First-principles data

Task: estimate the HSE06 result for half-Heusler TiPdSn (F-43m).
Answer: calculated Eg (direct) 1.68 eV, calculated E_gap with SO coupling 0.72 eV, theoretical density 7.81 g/cm^3 and energy above the lowest-energy combination of other phases -64 meV/atom

Task: estimate the r2SCAN+rVV10 result for ordered GaSb0.75As0.25 (I-42m, #121).
Answer: calculated Eg (direct) 0.51 eV
Experimentally, GaSb0.75As0.25 (alloy, F-43m) has a band gap of 0.68 eV (polycrystal, 300 K, optical).

Task: estimate the HSE06 result for Sr3In2P4 (Pnnm, #58).
Answer: calculated Eg (direct) 1.33 eV

Q: What does HSE06+D3 give for LiCuIn2Te4 (I-4)?
A: The calculated Eg (direct) is 1.79 eV, the theoretical density is 5.65 g/cm^3 and the energy above the lowest-energy combination of other phases is 5 meV/atom.

Task: estimate the HSE06 result for zinc-blende AlAs (F-43m).
Answer: calculated Eg (direct) 2.93 eV
In the lab, it shows a smallest direct gap of 3.03 eV (zinc blende, 300 K).

Task: estimate the r²SCAN result for Mg2ZnN2 (I4/mmm).
Answer: calculated Eg (direct) 0.84 eV

Task: estimate the HSE06 result for Mg5CdS6 (C2/m, #12).
Answer: calculated Eg (direct) 3.08 eV, calculated E_gap with SO coupling 3.07 eV, theoretical density 3.27 g/cm^3 and energy above the lowest-energy combination of other phases 35 meV/atom

Q: What does HSE06 give for CsDy2Cl7 (Pnma, #62) (remark: 4f levels left out)?
A: The calculated Eg (direct) is 5.85 eV and the calculated E_gap with SO coupling is 5.82 eV.

Task: estimate the r2SCANh result for Rb2Ge2S5 (C2/c).
Answer: calculated Eg (direct) 3.61 eV, calculated E_gap with SO coupling 3.61 eV, theoretical density 2.95 g/cm^3 and energy above the lowest-energy combination of other phases -41 meV/atom
Measurements on Rb2Ge2S5 (monoclinic) find a density of 3.11 g/cm³ (calculated from lattice parameters, X-ray).

Task: estimate the HSE06+D3 result for Ag2GeTe2S (Cmc2_1, #36).
Answer: calculated Eg (direct) 1.09 eV, theoretical density 6.00 g/cm^3 and energy above the lowest-energy combination of other phases 84 meV/atom

Q: What does HSE06 give for PbTe3 (P21/m)?
A: The calculated Eg (direct) is 0.62 eV.

Q: What does HSE06 give for SiSb (C2/m)?
A: The calculated Eg (direct) is 1.27 eV.

Q: What does HSE06 give for Cs2MnTe2 (Ibam)?
A: The calculated Eg (direct) is 3.23 eV and the calculated E_gap with SO coupling is 2.91 eV.

Q: What does HSE06 give for CuHg2AlTe4 (Pmn2_1, #31)?
A: The calculated Eg (direct) is 0.95 eV and the calculated E_gap with SO coupling is 0.71 eV.

Q: What does HSE06 give for Sc2In4O9 (P-3c1, #165)?
A: The calculated Eg (direct) is 4.14 eV.

Q: What does HSE06 give for LaV3O9 (P21/m)?
A: The calculated Eg (direct) is 4.22 eV and the calculated E_gap with SO coupling is 4.20 eV.

Task: estimate the HSE06 result for AgCuCdSnSe4 (I-4, #82).
Answer: calculated Eg (direct) 0.60 eV

Q: What does HSE06 give for GaSiO3 (I4_1/a, #88)?
A: The calculated Eg (direct) is 4.41 eV and the calculated E_gap with SO coupling is 4.39 eV.

Q: What does HSE06 give for Y2TeSe2 (Pnma, #62)?
A: The calculated Eg (direct) is 0.84 eV.

Task: estimate the HSE06 result for ordered Hg0.75Zn0.25Te (I-42m, #121).
Answer: calculated Eg (direct) 0.48 eV

Task: estimate the HSE06 result for BiAl(BO3)2 (C2, #5).
Answer: calculated Eg (direct) 6.03 eV and calculated E_gap with SO coupling 5.18 eV

Task: estimate the HSE06 result for BeZnSi2P4 (I-4, #82).
Answer: calculated Eg (direct) 1.97 eV

Q: What does HSE06 give for ordered Cd0.2Zn0.8Te (I-4, #82)?
A: The calculated Eg (direct) is 2.00 eV, the calculated E_gap with SO coupling is 1.69 eV, the theoretical density is 5.57 g/cm^3 and the energy above the lowest-energy combination of other phases is 5 meV/atom.

Task: estimate the r2SCAN+U result for BaCu2O3 (Cmmm, #65).
Answer: calculated Eg (direct) 1.87 eV

Q: What does HSE06 give for Y2GeCl2 (R-3m, #166)?
A: The calculated Eg (direct) is 1.05 eV.

Q: What does HSE06 give for Ba2LuBiO6 (R-3, #148)?
A: The calculated Eg (direct) is 3.52 eV.

Q: What does HSE06 give for Ag3AsO4 (P-43n, #218)?
A: The calculated Eg (direct) is 1.39 eV.
Experiment gives it a band gap of 1.6 eV (powder).

Task: estimate the HSE06 result for half-Heusler TiPtGe (F-43m).
Answer: calculated Eg (direct) 2.57 eV

Task: estimate the HSE06 result for BaCu2GeSe4 (P3_121, #152).
Answer: calculated Eg (direct) 1.60 eV
Measurements on it find a band gap of 1.88 eV (powder).

Task: estimate the HSE06 result for CaGa2Se4 (I-4, #82).
Answer: calculated Eg (direct) 3.24 eV

Q: What does HSE06 give for ZnSO4 (Pnma)?
A: The calculated Eg (direct) is 6.32 eV.

Task: estimate the r2SCAN+U result for Li2Fe3F8 (P4_332, #212).
Answer: calculated Eg (direct) 3.35 eV